Simulation summary

r²SCAN predicts that tetragonal Pt2MoCrTi4 [#123] (remark: doubtful: the cells may be in different spin or electronic states, so their differences needn't come from the stated change) has a density of states within about 0.2 eV of the Fermi level of 0.673 states/eV per atom, a shear modulus (Hill average) of 59.07 GPa, a Young's modulus (Hill average) of 160.9 GPa, an elastic constant C11 of 291.4 GPa, an elastic constant C12 of 162.4 GPa and an elastic constant C13 of 128.5 GPa.
HSE06 predicts that tetragonal HgPb4SeTe4 [#107] has a formation energy of -0.4 eV/atom.
MACE-MPA-0 (machine-learned potential) predicts that monoclinic HgPb3SSe3 [#8] has a shear modulus (Hill average) of 12.99 GPa, a Young's modulus (Hill average) of 32.64 GPa, a Poisson's ratio (Hill average) of 0.256, a longitudinal speed of sound in a polycrystal of 2.318 km/s, a transverse speed of sound in a polycrystal of 1.327 km/s and an elastic Debye temperature of 140.2 K.
N12 predicts that AgCu2PS4 [I-42m] has a formation energy of -0.2 eV/atom.
HSE06 gives orthorhombic CuLi7 [#65] (remark: doubtful: it relaxed to a cell whose proportions differ from the given one's by over 8%) a density of states within about 0.2 eV of the Fermi level of 0.366 states/eV per atom.
r²SCAN predicts that trigonal Cu4Co3Ta3 [#156] has a net magnetic moment of 0.5 μB/atom.
PET-OMat-S (machine-learned potential) gives orthorhombic Sn3Ag2Pd2 [#38] a volume of 21 Å³/atom.
PBEsol gives cubic Co2U [#227] a density of 14.98 g/cm³, a mean distance to the nearest neighbour of 2.545 Å, a lattice constant a of 6.808 Å and a mean distance from the Co site to its 6 nearest neighbours of 2.407 Å. When it is measured, the density is 13.83 g/cm³ (C15) and a = 6.992 Å (experimental value quoted from earlier work).
r²SCAN predicts that rhombohedral Al4Pt2Ti [#166] has a density of states within about 0.2 eV of the Fermi level of 0.509 states/eV per atom, a spin polarisation near the Fermi level of 63.43 % and a largest spin moment on one atom of 0.728 μB.
PBEsol predicts that tetragonal Ir8Fe [#139] (remark: without LO-TO splitting) has a highest zone-center phonon frequency of 216 cm-1.
HSE06 predicts that triclinic PdNi2Co3FeMn [#2] has a calculated band gap of 0.0 eV.
MS2 gives rhombohedral TlIF6 [#166] a calculated smallest direct gap of 3.670 eV.
MACE-MPA-0 (machine-learned potential) gives Zn3SeTe2 [C222] (-1.5% biaxial strain in the (001) plane) an energy relative to the unstrained cell of 2.552 meV/atom and a mean in-plane stress, positive in tension of -1.114 GPa.
HSE12 gives TiSi2-type Al2Ru a calculated band gap of 0.8 eV. Experiment gives Al2Ru (Fddd) a band gap of 0.3 eV (polycrystal, 95% dense, Arrhenius fit of resistivity above 500 K).
WC gives tetragonal InCoFe [#107] a net magnetic moment of 1.3 μB/atom.
HSE06 predicts that trigonal Mg2PbCl6 [#162] (applied [1-100]–[11-20] shear of +3.38%) has a calculated smallest direct gap of 5.261 eV, a median energy of the optical transitions of 10.64 eV, an energy relative to the unstrained cell of 1.680 meV/atom and a shear stress of 0.569 GPa.
r²SCAN+rVV10 predicts that trigonal CrCa2I6 [#162] (pressurized to 1 GPa) has a density of states within about 0.2 eV of the Fermi level of 0.517 states/eV per atom, a spin polarisation near the Fermi level of 100 % and a largest spin moment on one atom of 3.858 μB.
MACE-MPA-0 (machine-learned potential) gives orthorhombic NiIr2 [#63] a volume of 13 Å³/atom.
r²SCAN predicts that tetragonal Ga4ScHfLa2 [#123] has a density of 7.297 g/cm³, a mean distance to the nearest neighbour of 2.957 Å, a lattice constant a of 5.034 Å, a lattice constant c of 7.006 Å and a mean distance from the Hf site to its 8 nearest neighbours of 2.888 Å.
LDA predicts that orthorhombic RhFeSrAs2 [#22] (I-4m2 ordering) has a density of states within about 0.4 eV of the Fermi level of 0.568 states/eV per atom.
HSE06+D3(BJ) predicts that trigonal Pt3SeS3Te2 [#156] (P3m1 chemical order, 67% hetero-pairs) has a density of states within about 0.4 eV of the Fermi level of 0.173 states/eV per atom.
OFR2 gives ScHf2Cr9 [R-3m] a density of states within about 0.4 eV of the Fermi level of 0.826 states/eV per atom.
PBEsol gives orthorhombic GaCaNO [#29] (remark: doubtful) a reflectance at 589 nm of 16.37 % and an extinction coefficient at 589 nm of 0.086.
r²SCAN gives Au8Ag [I4/mmm] a volume of 18 Å³/atom.
LDA predicts that orthorhombic IrMn2O4 [#74] (Imma chemical order, 62% hetero-pairs) (remark: not the ground state; doubtful: it includes the strain energy of another functional's geometry) has a formation energy of -1.2 eV/atom.
PBEsol gives monoclinic Sn3In3Ag4 [#13] a density of states within about 0.4 eV of the Fermi level of 0.388 states/eV per atom.
DD-r²SCANH gives monoclinic C4H12Al2B12Cl12 [#14] (pressurized to 2 GPa) a calculated smallest direct gap of 5.794 eV.
HSE06 gives hexagonal PbTe (lead(II) telluride) [#194] (ε_[0001] = -2%, uniaxial) a lattice constant a of 4.565 Å, a lattice constant c of 7.755 Å, a density of 7.945 g/cm³, a mean distance to the nearest neighbour of 3.272 Å, a shortest distance from Te to its first shell of neighbours of 3.272 Å and a longest distance from Te to its first shell of neighbours of 3.272 Å. In experiments on unstrained PbTe (Fm-3m), the density is 8.16 g/cm³ (300 K).
WC predicts that L10 NiCo (initial space group P4/mmm) has a net magnetic moment of 1.1 μB/atom. As measured, Co0.5Ni0.5 (alloy, Fm-3m) has a saturation moment per atom of 1.14 μB.
optB86b-vdW+SOC predicts that C15 Al2Pu (remark: not the ground state; doubtful: the average over energy may be far from the value at the Fermi level itself, and can even change the other way) has a density of states within about 0.2 eV of the Fermi level of 1.882 states/eV per atom.
WC predicts that tetragonal PbTe2 [#140] has a density of states within about 0.2 eV of the Fermi level of 0.181 states/eV per atom.
PBEsol predicts that orthorhombic CoSc2As [#38] (+1.2% isotropic strain within the (010) plane) has a volume of 17 Å³/atom.